DFT results

Pt2Mo-type VNi2 (space group Immm), +3% [001] uniaxial strain / vdW-DF3-opt2 / volume 11.3 Å^3/atom; vs lab value: unstrained VNi2 (Immm): volume = 11.57 Å³/atom (diffraction)
LaCoAl5 intermetallic (space group P4/mmm), under 4.5 GPa pressure / r2SCAN meta-GGA / volume 17.6 Å^3/atom
Ga3Al2NSb4 (space group R3m) / HSE06 hybrid DFT / volume 25.6 Å^3/atom
GaAl3N3As (space group Amm2) / DFT (PBEsol) / volume 13.1 Å^3/atom
Ca2Rh intermetallic (space group I4/mmm) / SCAN / volume 26.9 Å^3/atom
ordered ZnTe0.5Se0.5 (space group Cm), +1.6% (001) biaxial strain / MACE-MPA-0 (machine-learned potential) / volume 31.6 Å^3/atom
AgHg2GaSe4 (space group I-42m) / DFT (PBEsol) / volume 26.6 Å^3/atom
Ba4Pt (space group Pm-3m) / vdW-DF-C09 / volume 45.6 Å^3/atom
Z-phase TaCrN (space group P4/nmm) / r2SCAN meta-GGA / volume 11.0 Å^3/atom
BSi2P (space group I-42d), +1.2% [100] uniaxial strain / DFT (PBEsol) / volume 15.2 Å^3/atom
ordered CdS0.5Te0.5 (space group Pmn21), under 2 GPa pressure / PET-OMAD-S (machine-learned potential) / volume 28.0 Å^3/atom
ScPS2 (space group Cm) / r2SCAN meta-GGA / volume 24.0 Å^3/atom